Calculated properties

When TiSnPb2O6 (P4/mmm) is calculated with r²SCAN, the mean atomic volume is 12.9 A^3/atom.
When Hf3Si3N8 (C2) (at 20 GPa) is calculated with GGA-PBEsol, the mean atomic volume is 10.3 A^3/atom.
When zinc-blende aluminum arsenide is calculated with PET-OMat-S (machine-learned potential), the mean atomic volume is 23.6 A^3/atom. Experiment gives it a volume of 22.67 Å³/atom (diffraction).
When CoPtOSe (R3m) (+2.25% uniaxial strain along [1-100]) is calculated with GGA-PBE, the mean atomic volume is 14.4 A^3/atom.
When Zn2HgMgO4 (Ima2) is calculated with MACE-MPA-0 (machine-learned potential), the mean atomic volume is 14.4 A^3/atom.
When ordered W0.5Mo0.5Se2 (P-6m2) is calculated with rev-vdW-DF2, the mean atomic volume is 20.6 A^3/atom.
We ran r²SCAN on NbP (I41md) and found that its mean atomic volume is 16.0 A^3/atom.
We ran PET-OMAD-S (machine-learned potential) on BiSbSTe2 (Cm) and found that its mean atomic volume is 29.9 A^3/atom.
We ran r²SCAN on Hf2ZrSnSe8 (I-42m) and found that its mean atomic volume is 24.2 A^3/atom.
We ran CHGNet 0.3.0+D3(BJ) (machine-learned potential) on CuC5N3H4S (P21) (at 2 GPa) and found that its mean atomic volume is 9.6 A^3/atom. Measurements on CuC5N3H4S (P21) at ambient pressure find a volume of 12.08 Å³/atom (293 K, diffraction).
When NbLiS3 (R3c) is calculated with GGA-PBE, the mean atomic volume is 19.7 A^3/atom.
When ordered W0.5Mo0.5 (R-3m) (at 6 GPa) is calculated with MACE-MPA-0 (machine-learned potential), the mean atomic volume is 16.0 A^3/atom.
When Ga2NiLa (Cmmm) (+1.2% uniaxial strain along [010]) is calculated with PET-OMat-S (machine-learned potential), the mean atomic volume is 20.1 A^3/atom.
We ran GGA-PBE on Hf2LaNaO6 (Fm-3m) and found that its mean atomic volume is 13.8 A^3/atom.
We ran GGA-PBEsol on ZnMgLi2H6 (Fm-3m) and found that its mean atomic volume is 9.6 A^3/atom.
We ran PET-OMat-S (machine-learned potential) on sphalerite zinc telluride (-0.5% biaxial strain in the (001) plane) and found that its mean atomic volume is 29.4 A^3/atom. In experiments on unstrained ZnTe (F-43m), the volume is 28.22 Å³/atom (diffraction).